PBE run on β-elemental tin finished: electronic DOS in a window of about ±0.2 eV centered on the Fermi energy = 0.466 states/eV per atom, average Fermi velocity = 12.95 10⁵ m/s, Drude plasma energy ħω_p averaged over directions = 9.269 eV, intraband plasma frequency ωp (E ∥ ab) = 9.549 eV, ħω_p,c = 8.682 eV, mean ρ0 × λ over crystal directions = 8.261 10⁻¹⁶ Ω m²
MACE-MPA-0 (machine-learned potential) run on Sc2TiAlO6 (P4/mmm) (remark: without LO-TO splitting) finished: highest optical phonon frequency at Γ = 734 1/cm
revPBE run on IrCoGe (P63/mmc), at 12 GPa finished: electronic DOS in a window of about ±0.2 eV centered on the Fermi energy = 0.647 states/eV per atom
PBE+D3(BJ) run on antimony(III) selenide (No. 62), +1.5% biaxial strain parallel to (100) finished: average volume per atom = 26.8 Å³ per atom [measured: unstrained Sb2Se3 (Pnma): volume 26.92 Å³/atom (diffraction)]
r²SCAN+rVV10 run on SnSSe (No. 164) finished: lowest q = 0 optical phonon frequency ν_opt (minus sign if imaginary) = 24.82 1/cm
PBEsol run on La2TiGaO6 (P4/mmm), at 15 GPa finished: largest local magnetic moment (spin contribution) = 0.282 μB
PBE run on Mn3Al (No. 225) (remark: not the ground state) finished: electronic DOS in a window of about ±0.2 eV centered on the Fermi energy = 1.344 states/eV per atom, average Fermi velocity = 1.505 10⁵ m/s, spin polarization around the Fermi energy = 19.08 %, largest local magnetic moment (spin contribution) = 1.052 μB
PBEsol run on Zn6S5Se (No. 156) finished: hole conductivity effective mass (directional harmonic mean) = 0.411 m_0
PBEsol run on Ca3La3Sn2 (No. 47), -1.5% biaxial strain parallel to (001) finished: electronic DOS in a window of about ±0.2 eV centered on the Fermi energy = 0.995 states/eV per atom, total energy per atom referenced to zero strain = 4.172 meV/atom, mean biaxial stress (tension positive) = -1.374 GPa
PBE+D3(BJ) run on In3Al3P4As2 (Cm) finished: calculated minimum direct energy gap = 1.426 eV
GFN1-xTB (tight binding) run on ordered WS1.25Se0.75 (No. 8) finished: effective mass of electrons = 0.62 m_0
PET-OMat-S (machine-learned potential) run on TaAl (No. 123) (remark: without LO-TO splitting) finished: highest optical phonon frequency at Γ = 296 1/cm